Calculated properties

| Formula | Space group | Method | K_0 [GPa] | observed |
|---|---|---|---|---|
| NaCl-type MgSe | - | PET-OMat-S+D3(BJ) (machine-learned potential) | 66 | bulk modulus 62.8 GPa (powder, energy-dispersive X-ray diffraction under pressure) |
| tetragonal Ga2CuIr | No. 123 | PBEsol | 174 | - |
| tetragonal Ru3Ta2Ti | No. 123 | PBEsol | 259 | - |
| RhAl | P63/mmc | PBEsol | 189 | - |